{"compound": "tetragonal Pt10CdSbSi2", "space_group": "I4/mmm, #139", "method": "r²SCAN+rVV10+SOC", "density of states N(E) averaged over approximately E_F ± 0.4 eV [states/eV per atom]": 0.301, "alloy formation enthalpy from the P4/mmm parent compounds Pt5CdSi and Pt5SbSi [meV atom⁻¹]": -42.32}
{"compound": "CrB-type manganese monoboride", "method": "r2SCAN", "atomic volume [Å³/atom]": 8, "observed": "MnB (Pnma): volume 8.58 Å³/atom (diffraction)"}
{"compound": "monoclinic SrAuSbSe3", "space_group": "P2_1/m, #11", "method": "PBEsol", "lattice parameter a [Å]": 8.175, "cell length b [Å]": 4.000, "lattice constant c [Å]": 9.627, "crystallographic density D_x [g/cm3]": 7.187, "average distance from each atom to its closest neighbor [Å]": 2.720, "lattice angle β of the conventional cell [°]": 109.2}
{"compound": "tetragonal ordered AuIn0.5Al1.5", "space_group": "P-4m2, #115", "method": "r²SCAN+D3(BJ)", "density of states N(E) averaged over approximately E_F ± 0.4 eV [states/eV per atom]": 0.275}
{"compound": "BaSrTiMnSe6", "space_group": "P3m1", "method": "TM", "density of states N(E) averaged over approximately E_F ± 0.4 eV [states/eV per atom]": 0.365, "spin polarization near the Fermi level [%]": 0.08, "largest atomic spin magnetic moment [μB]": 2.724}
{"compound": "tetragonal Hf5Te4", "space_group": "I4/m, #87", "system": "(1 0 1) facet, 7.0 Å thick film", "method": "HSE06", "calculated electronic band gap [eV]": 0.0}
{"compound": "Ti2RhC", "space_group": "R-3m", "system": "(11-20) surface, 7.4 Å film", "method": "HSE12", "density of states N(E) averaged over approximately E_F ± 0.2 eV [states/eV per atom]": 0.351}
{"compound": "La8SbP3Te4", "space_group": "R-3m", "system": "neutral La vacancy (next to 2 P, 1 Sb and 3 Te), 32-atom cell", "method": "PBEsol", "density of states N(E) averaged over approximately E_F ± 0.4 eV [states/eV per atom]": 0.364}
{"compound": "orthorhombic W2B3", "space_group": "Imm2, #44", "method": "r2SCAN", "density of states N(E) averaged over approximately E_F ± 0.4 eV [states/eV per atom]": 0.257}
{"compound": "tetragonal Hf2In5", "space_group": "P4/mbm, #127", "method": "TASK", "density of states N(E) averaged over approximately E_F ± 0.4 eV [states/eV per atom]": 0.433}
{"compound": "Pb4S3Se", "space_group": "Pmmm", "system": "Cl substituting for Se, 1 in 4", "method": "MACE-MPA-0 (machine-learned potential)", "remark": "doubtful: it includes the strain energy of another functional's geometry", "energy of substitution [eV]": -0.5}
{"compound": "monoclinic Sr2Ag2Zn", "space_group": "C2/m, #12", "method": "r2SCAN", "calculated electronic band gap [eV]": 0.0}
{"compound": "FeF2 (ferrous fluoride)", "system": "(001)-cut slab, with a thickness of about 10 Å", "method": "HSE12s", "remark": "not the ground state", "calculated electronic band gap [eV]": 4.0}
{"compound": "trigonal Ca3Mg2Cu2As4", "space_group": "P-3m1, #164", "system": "Sc_Ca center (9-fold site), 1 out of 9", "method": "HSE06", "remark": "doubtful: it includes the strain energy of another functional's geometry", "energy of substitution [eV]": 1.2}
{"compound": "monoclinic Sr2Pt2Al3", "space_group": "C2/m, #12", "system": "(1 0 0) facet, 14.6 Å thick film", "method": "optB88-vdW", "calculated electronic band gap [eV]": 0.0}
{"compound": "trigonal LaZrSbO6", "space_group": "P312, #149", "system": "(11-20) facet, 10.8 Å thick film", "method": "r²SCAN+D3(BJ)-ATM", "calculated direct band gap [eV]": 3.416}